Simulation summary

HfSi2Ti (Pmc21, no. 26), 3 + 3 superlattice by DFT-r2SCAN => density of states within about 0.4 eV of the Fermi level 0.323 states/eV per atom
ScNbO4 (scandium orthoniobate) (Cmmm, no. 65) by DFT-PBE => lattice constant a 6.701 Å, lattice constant b 6.919 Å, lattice constant c 3.134 Å, density 4.613 g/cm³, mean distance to the nearest neighbour 2.008 Å, mean distance from Nb to its 6 nearest neighbours 2.008 Å
GaInS2, two-dimensional crystal by LAK (remark: doubtful: it includes the strain energy of another functional's geometry) => energy of formation -0.77 eV per atom
Cl8HfZr (P-1, no. 2), 2 + 2 superlattice by PBE+D3(BJ) (remark: doubtful) => hole mass (harmonic mean over directions) 1.950 m_e
GaAlBiSb (P3m1), 3 + 3 superlattice by DFT-PBEsol => volume 30.4 Å³ per atom
Br3Cl3K2Se (R-3m, no. 166), 2 + 2 superlattice by DFT-PBE (remark: doubtful) => hole mass (harmonic mean over directions) 1.580 m_e
AlAs2Ga (P3m1, no. 156), 3 + 3 superlattice by PW91 => volume 23.7 Å³ per atom
Ba2TiSnO6 (P4/mmm) by DFT (LDA) (remark: doubtful) => hole mass (harmonic mean over directions) 1.068 m_e
BGaIn2P4 (P-4m2, no. 115), 1 + 1 superlattice by PET-MAD-S 1.6 (machine-learned potential) => energy of formation -0.18 eV per atom
CdI2, sheet, two layers, parallel, I over a deeper I by DFT (LDA) => electron affinity 3.99 eV
KAlF4 (potassium aluminium tetrafluoride) (I-4m2, no. 119) by DFT-PBEsol => energy of formation -3.21 eV per atom
zinc-blende aluminium arsenide by DFT-HSE06 => theoretical band gap 2.16 eV [experiment: band gap 2.16 eV]
HgMg2PbSe4 (P3m1, no. 156), 3 + 3 superlattice by RPBE => theoretical band gap 0.18 eV
Ge2Si2TaZr (C2, no. 5), 1 + 1 superlattice by PET-MAD-S 1.6 (machine-learned potential) => bulk modulus 135 GPa
CdPdTiZn (Pmm2, no. 25) by DFT-PBEsol => lattice constant a 2.991 Å, lattice constant b 4.588 Å, lattice constant c 4.658 Å, density 8.624 g/cm³, mean distance to the nearest neighbour 2.713 Å, mean distance from Ti to its 12 nearest neighbours 2.839 Å
BCHf2NZr (Pm, no. 6), 1 + 1 superlattice by DFT-PBEsol => energy of formation -1.22 eV per atom
ZrTaW (Imma) by PET-OMAD-S (machine-learned potential) => bulk modulus 175 GPa
HfZrNbN3 (P3m1) by PET-OMat-S (machine-learned potential) => volume 11.6 Å³ per atom
BrIIn2 (Amm2, no. 38), 1 + 1 superlattice by PET-OMat-S+D3(BJ) (machine-learned potential) => shear modulus (Hill average) 8.70 GPa, Young's modulus (Hill average) 22.49 GPa, highest zone-centre vibration of the computed cell 95.53 cm⁻¹, Poisson's ratio (Hill average) 0.293, longitudinal speed of sound in a polycrystal 2.354 km/s, transverse speed of sound in a polycrystal 1.274 km/s
CNNbZr (P4/mmm, no. 123), 1 + 1 superlattice by DFT-PBE => density 7.435 g/cm³, mean distance to the nearest neighbour 2.262 Å, lattice constant a 3.199 Å, lattice constant c 4.586 Å, mean distance from N to its 6 nearest neighbours 2.272 Å, mean distance from C to its 6 nearest neighbours 2.272 Å
HfN6Nb2Ti2Zr (P3m1, no. 156), 2 + 2 superlattice by DFT-PBEsol => volume 10.5 Å³ per atom
GaInN4ScY (R3m, no. 160), 1 + 1 superlattice by optB88-vdW => hole mass (harmonic mean over directions) 0.614 m_e
HfO8SnTiZr (C222, no. 21), 2 + 2 superlattice by DFT-PBEsol => energy of formation -2.98 eV per atom
NaAgCl2 (P4/nmm), 4 + 4 superlattice by DFT-r2SCAN => energy of formation -1.36 eV per atom
InGaTe2, sheet by PBE0+D3(BJ)-ATM (remark: doubtful) => electron affinity 3.30 eV
BrClNi, two-dimensional crystal, two layers, parallel, Cl over Ni by MS2 (remark: doubtful) => ionization potential 6.11 eV
Ge3S2SnTe2 (Pm, no. 6) by rev-vdW-DF2 (remark: doubtful) => mean electron mass 0.28 electron masses
MoSeTe, two-dimensional crystal, two layers, parallel, Se over a hollow by DFT-HSE06 => theoretical band gap 1.11 eV
CoNiTa4 (P4/mmm, no. 123), 1 + 1 superlattice by DFT-PBEsol => density 13.77 g/cm³, mean distance to the nearest neighbour 2.540 Å, lattice constant a 4.155 Å, lattice constant c 5.878 Å, mean distance from Ni to its 8 nearest neighbours 2.552 Å, mean distance from Co to its 8 nearest neighbours 2.538 Å
MoSe2 (molybdenum(IV) selenide), two-dimensional crystal, two layers, parallel, Se over a hollow by SevenNet-l3i5+D3(BJ) (machine-learned potential) => binding energy of the two layers 0.538 J/m²
MoS2 (moly disulfide), two-dimensional crystal, two layers, parallel, S over S by r2SCAN+rVV10 => ionization potential 5.90 eV
CuHgLi2Sb2 (P3m1, no. 156), 2 + 2 superlattice by SevenNet-0 (machine-learned potential) => energy of formation -0.29 eV per atom